Calculated properties

DFT (PBEsol) run on Ga2BP3 (P3m1, No. 156) finished: electron band mass = 0.38 m_e
PET-MAD-S 1.6 (machine-learned potential) run on In4Cl3Br (P4/mmm) finished: lowest zone-centre optic mode frequency (negative when imaginary) = -45.96 1/cm
DFT (PBE) run on V2N (P42/mnm, No. 136) (remark: without LO-TO splitting) finished: top zone-centre optical mode = 666 1/cm
EAM (force field) run on Ti2MoNi (P4/mmm) finished: lowest zone-centre optic mode frequency (negative when imaginary) = 151.3 1/cm
DFT (PBEsol) run on Li4Co3OF8 (Cm, No. 8) finished: net magnetization = 0.56 Bohr magnetons per atom
AM05 run on CuRh2O4 (Fd-3m, No. 227) finished: net magnetization = 0.07 Bohr magnetons per atom
DFT-LDA run on ScGa2Al3N6 (Cm, No. 8) finished: computed direct band gap = 3.307 eV
DFT (PBEsol) run on sphalerite (ZnS) finished: cell volume per atom = 19.2 Å³/atom; vs measured: volume = 20.51 Å³/atom (diffraction)
vdW-DF-cx run on ordered In0.5Ga0.375Al0.125N (P3m1, No. 156), (11-20) in-plane biaxial strain of -1.5%, no out-of-plane cell relaxation (remark: doubtful: the gap is so narrow that the bands may be crossed or inverted) finished: computed energy gap = 0.11 eV
MACE-MPA-0 (machine-learned potential) run on Nb5CN4 (P-6m2, No. 187) finished: Hill-averaged shear modulus GH = 140.3 GPa, polycrystalline Young's modulus (Hill) = 372.5 GPa, C11 = 579.6 GPa, C12 = 264.1 GPa, C13 = 221.2 GPa, C33 = 673.9 GPa
DFT (PBE) run on Ti2Al3 (R-3m, No. 166) (remark: doubtful: it includes the strain energy of another functional's geometry) finished: formation energy from the elements = -0.17 eV atom⁻¹
DFT (PBEsol) run on RuCo3NiSi10 (Cm) finished: formation energy from the elements = -0.52 eV atom⁻¹
DFT (PBEsol) run on InGaN2 (P63mc) (remark: doubtful: the gap is so narrow that the bands may be inverted) finished: harmonic mean of the directional hole effective masses = 0.694 m_e
DFT-LDA run on SrCaZr2O6 (P4/mmm) finished: formation energy from the elements = -3.58 eV atom⁻¹
r2SCAN meta-GGA run on Li7NbAs4 (C2/c, No. 15) finished: average Nb-site bond length (4 nearest neighbors) = 2.472 angstrom
DFT-LDA run on RuFeTe4 (P2/m), -1% uniaxial strain along [010] (remark: without LO-TO splitting) finished: top zone-centre optical mode = 279 1/cm